Calculated properties

Formula	Space group	Theory	Result	experiment
ZnGeN2	Pmc21	r²SCAN	volume per atom 11 Å³/atom	ZnGeN2 (Pna21): volume 11.40 Å³/atom (diffraction)
α-PbF2	Pnma	r2SCAN+rVV10	mean refractive index change per unit pressure 10.78 10⁻³ per GPa; maximum stress-optic coefficient 5.9 per TPa; maximum acousto-optic figure of merit M_2 for longitudinal waves 10.71 10⁻¹⁵ s³/kg; max. Brillouin FOM (n⁷p²/ρv) 159.1 10⁻⁹ m² s/kg	-
monoclinic Al3PS3	Cm	HSE06	computed minimum direct band gap 2.70 eV	-
orthorhombic TlHf2Se6	Immm	r2SCAN+rVV10	magnetic moment 0.0 Bohr magnetons per atom	-